Computed values

Zn2MoO4(SeO3) [P21]
functional: RPBE
remark: it relaxed far from the starting structure
ΔH<sub>f</sub>: -1.41 eV atom⁻¹

HfAu2 [I4/mmm]
functional: PBE0
ΔH<sub>f</sub>: -0.58 eV atom⁻¹

Cr<sub>5</sub>B<sub>3</sub> [I4/mcm, No. 140]
functional: revPBE+D3
ΔH<sub>f</sub>: -0.48 eV atom⁻¹
lab value: formation enthalpy -248.9 kJ/mol (tetragonal, 298 K)

orthorhombic lanthanum ferrite [Pnma, No. 62]
functional: vdW-DF2
ΔH<sub>f</sub>: -2.73 eV atom⁻¹
lab value: formation enthalpy -1351 kJ/mol (compiled experimental thermochemistry)

bixbyite-type thallium(III) oxide
functional: r2SCAN
ΔH<sub>f</sub>: -0.78 eV atom⁻¹
lab value: formation enthalpy -390.6 kJ/mol (298 K)

NiCr2O4 [Fd-3m]
functional: rVV10
ΔH<sub>f</sub>: -1.78 eV atom⁻¹
lab value: formation enthalpy -1375.7 kJ/mol (cubic, 298 K)

Al<sub>4</sub>W [Cm, No. 8]
functional: PBEsol
ΔH<sub>f</sub>: -0.14 eV atom⁻¹

bismuth tungstate [Pca2<sub>1</sub>, No. 29]
functional: HSE06
ΔH<sub>f</sub>: -1.65 eV atom⁻¹
lab value: formation enthalpy -1441 kJ/mol (oxide-melt solution calorimetry)

PrRu4P12 [Im-3]
functional: SCAN
ΔH<sub>f</sub>: -0.74 eV atom⁻¹

palmierite-type strontium phosphate
functional: revPBE
ΔH<sub>f</sub>: -2.71 eV atom⁻¹
lab value: formation enthalpy -3.293 eV/atom (298 K)

Tl2CeP2S7 [P21/c]
functional: optB86b-vdW
ΔH<sub>f</sub>: -0.77 eV atom⁻¹

OsCa<sub>3</sub>LiO<sub>6</sub> [R-3c, No. 167]
functional: HSE06, corrected for spin-orbit coupling
ΔH<sub>f</sub>: -2.34 eV atom⁻¹

CuSiO3·H2O [R-3]
functional: HSEsol
ΔH<sub>f</sub>: -1.73 eV atom⁻¹
lab value: formation enthalpy -324.8 kcal/mol for CuSiO3(H2O) (dioptase)

AlB2-type tantalum diboride [P6/mmm, No. 191]
functional: PBEsol
ΔH<sub>f</sub>: -0.71 eV atom⁻¹
lab value: formation enthalpy -209.2 kJ/mol (hexagonal, 298 K)

PdCrO2 [R-3m]
functional: BEEF-vdW
ΔH<sub>f</sub>: -1.41 eV atom⁻¹

CdEuGeS<sub>4</sub> [Ama2, No. 40]
functional: r2SCAN
ΔH<sub>f</sub>: -1.14 eV atom⁻¹

TaTl<sub>3</sub>S<sub>4</sub> [I-43m, No. 217]
functional: PBE
ΔH<sub>f</sub>: -0.70 eV atom⁻¹

CaZn2N2 [P-3m1]
functional: vdW-DF3-opt2
ΔH<sub>f</sub>: -0.55 eV atom⁻¹

beta-Ga2Se3 [Cc]
functional: r2SCAN+D3
ΔH<sub>f</sub>: -0.70 eV atom⁻¹
lab value: Ga2Se3 (cubic, F-43m): formation enthalpy -408.8 kJ/mol (298 K)

Ca5(BO3)3F [Cm]
functional: r2SCAN
ΔH<sub>f</sub>: -3.23 eV atom⁻¹

C15 LaPt2 [Fd-3m]
functional: PBEsol
ΔH<sub>f</sub>: -1.07 eV atom⁻¹

KBaB5O9 [P21/c]
functional: optB86b-vdW
ΔH<sub>f</sub>: -2.68 eV atom⁻¹

FeB-type lanthanum monosilicide
functional: HSEsol
ΔH<sub>f</sub>: -0.85 eV atom⁻¹
lab value: formation enthalpy -130 kJ/mol, or -0.65 eV/atom (298 K)

Fe<sub>4</sub>O<sub>5</sub> [Cmcm, No. 63]
functional: vdW-DF2
ΔH<sub>f</sub>: -1.38 eV atom⁻¹

Rb2CuVS4 [Fddd]
functional: r2SCAN+rVV10
ΔH<sub>f</sub>: -1.21 eV atom⁻¹

ScGdS<sub>3</sub> [Pnma, No. 62]
functional: B3LYP
ΔH<sub>f</sub>: -2.29 eV atom⁻¹

indium(III) chloride [C2/m, No. 12]
functional: BEEF-vdW
ΔH<sub>f</sub>: -1.25 eV atom⁻¹
lab value: formation enthalpy -128.5 kcal/mol (298 K)

Cd<sub>12</sub>Ge<sub>17</sub>B<sub>8</sub>O<sub>58</sub> [P-4, No. 81]
functional: PBE
ΔH<sub>f</sub>: -1.67 eV atom⁻¹

forsterite (magnesium orthosilicate)
functional: vdW-DF2
ΔH<sub>f</sub>: -3.11 eV atom⁻¹
lab value: formation enthalpy -2173 kJ/mol (forsterite, 298.15 K)

β-Mo<sub>2</sub>Bi<sub>2</sub>O<sub>9</sub>
functional: PBE0
ΔH<sub>f</sub>: -1.69 eV atom⁻¹

B20 rhenium monosilicide
functional: r2SCAN+D3
ΔH<sub>f</sub>: -0.34 eV atom⁻¹
lab value: formation enthalpy -10.2 kcal/mol (cubic)

tenorite (cupric oxide)
functional: PBE+D3
ΔH<sub>f</sub>: -0.53 eV atom⁻¹
lab value: formation enthalpy -155.2 kJ/mol (monoclinic, 298 K)